We ran r²SCAN+rVV10 on orthorhombic Ac2SiO4Te [Pbcm, #57] and found that its ρ is 7.74 g/cc, its decomposition energy ΔEd (compound minus competing phases) is -61 meV/atom and its atomization energy per atom is 6.62 eV/atom.
We ran r²SCAN+rVV10, against HSE06's band edges on an interstitial H atom in tetragonal TiAu2Cs2Te4 [P4_2/mcm, #132] and found that its donor level below the CBM is 0.79 eV, its acceptor ionization energy is 0.58 eV, its energy separation between the deepest defect level and the nearest band edge is 0.58 eV and its formation energy of H_i⁺ at the VBM is 1.48 eV.
When hexagonal NiY2Si3 [P6/mmm, #191] is calculated with r2SCAN, the ΔHf is -0.90 eV/atom.
When hexagonal RhLa [P6_3/mmc, #194] is calculated with r²SCAN, with faces that a learned potential relaxed and DFT didn't, the E_form of a 5 nm particle from MLFF-relaxed slabs not re-relaxed in DFT is -0.559 eV/atom.
When rhombohedral VGd2O2Se2 [R-3m, #166] is calculated with HSE06, the calculated bandgap energy is 2.44 eV.
We ran HSE06 on tetragonal beryllium orthosilicate [I-42d, #122] and found that its calculated minimum direct band gap is 8.10 eV. As measured, Be2SiO4 (R-3) has a band gap of 8.5 eV (single crystal, 300 K, estimate from VUV reflection and luminescence excitation spectra).
We ran r2SCAN on a monoclinic Al11Ti5(100) slab [C2/m, #12] and found that its specific surface energy is 1.40 J m-2.
We ran PBEsol on La2O2(O2) [C2/m] and found that its net magnetic moment μ is 0.00 μ_B/atom.
We ran r2SCAN on a cubic Pt3Th3Sb4(110) slab [I-43d, #220] and found that its E_vac − EF is 4.29 eV.
We ran r²SCAN, against HSE06's band edges on Li on the Zn site in orthorhombic InZn7Mg2SbTeO16 [C222_1, #20] and found that its acceptor ionization energy is 1.21 eV and its energy separation between the deepest defect level and the nearest band edge is 1.21 eV.
When rhombohedral TaMg2BiO6 [R3, #146] is calculated with r2SCAN, the net magnetic moment μ is 0.00 μ_B/atom.
When tetragonal titanium diboride [I4_1/amd, #141] is calculated with r2SCAN, the bulk modulus is 267 GPa. When TiB2 (P6/mmm) is measured, the bulk modulus is 244 GPa.
When γ-trisilicon tetranitride [Fd-3m, #227] is calculated with HSE06, the net magnetic moment μ is 0.00 μ_B/atom.
When triclinic Pb4O8SH2 [P-1, #2] is calculated with r²SCAN+rVV10, the ΔHf is -1.40 eV/atom.
We ran r2SCAN on pyrope (Al2Mg3Si3O12) and found that its ρ is 3.58 g/cc, its decomposition energy ΔEd (compound minus competing phases) is 19 meV/atom and its atomization energy per atom is 6.12 eV/atom. Experiment gives Al2Mg3Si3O12 (Ia-3d) a density of 3.582 g/cm³ (pyrope, natural mineral, specific gravity).
When tetragonal Ga2Mn5Ge [P4/mmm, #123] is calculated with r2SCAN, the bulk modulus is 86 GPa.
When orthorhombic Ru2BaSi2 [Fddd, #70] is calculated with r2SCAN, the net magnetic moment μ is 0.00 μ_B/atom.
We ran DD-RSH-CAM on rhombohedral AlBe2NaO4 [R-3m, #166] and found that its calculated DD-RSH-CAM minimum direct gap minus fundamental gap is 0.00 eV.
When orthorhombic IrHoGe [Pnma, #62] is calculated with r2SCAN, the bulk modulus is 150 GPa.
When orthorhombic ZrLu2O5 [Cmcm, #63] is calculated with r2SCAN, the static εr is 11.8.
We ran r²SCANh on monoclinic Ta3Sr11O18 [C2/c, #15] and found that its calculated bandgap energy is 1.25 eV.
We ran r2SCAN on a triclinic CuP15(011) slab [P-1, #2] and found that its specific surface energy is 0.12 J m-2.
When Ni13In9 [P-3m1] is calculated with r2SCAN, the ρ is 9.34 g/cc, the decomposition energy ΔEd (compound minus competing phases) is 63 meV/atom, the atomization energy per atom is 3.85 eV/atom and the Fermi-level density of states is 0.41 per eV per atom.
When trigonal MnNi5O6 [P3_112, #151] is calculated with r²SCAN+U, the ΔHf is -1.35 eV/atom.
We ran r2SCAN on a cubic TaOsO6(100) slab [Fm-3m, #225] and found that its r2SCAN E_ads(H2, molecular) is -0.14 eV.
When orthorhombic ordered CdSe0.25S0.75 [Pmn2_1, #31] is calculated with r²SCAN+rVV10, the ΔHf is -0.77 eV/atom.
We ran RPBE on an orthorhombic Hf3Si3As2Te(101) slab [Pnma, #62] and found that its adsorption energy of atomic hydrogen at the GGA-RPBE level is -0.59 eV, its energy of adsorption of OH (GGA-RPBE) is -1.74 eV and its E_ads(H) − E_ads(OH) (RPBE) is 1.15 eV.
We ran the study of adsorption in HSE06 (starting from r²SCAN's structures) on a tetragonal nickel monoboride(112) slab [I4_1/amd, #141] and found that its DFT-HSE06 adsorption energy of atomic hydrogen is -0.38 eV, its ΔE_ads(CO) at the HSE06 level is -1.15 eV and its HSE06 adsorption energy difference E_ads(H) − E_ads(CO) is 0.77 eV.
When monoclinic AlSi3N [Cc, #9] is calculated with r2SCAN, the net magnetic moment μ is 0.00 μ_B/atom.
When monoclinic Ga3Co4Y5 [Pm, #6] is calculated with r2SCAN, the net magnetic moment μ is 0.01 μ_B/atom.
When KAl11O16(OH)2 [R-3m] is calculated with r2SCAN, the volume per atom is 9.8 Å³/atom.
We ran r²SCAN+rVV10 on triclinic K9HC13O(OH)8 [P-1, #2] and found that its ΔHf is -0.95 eV/atom.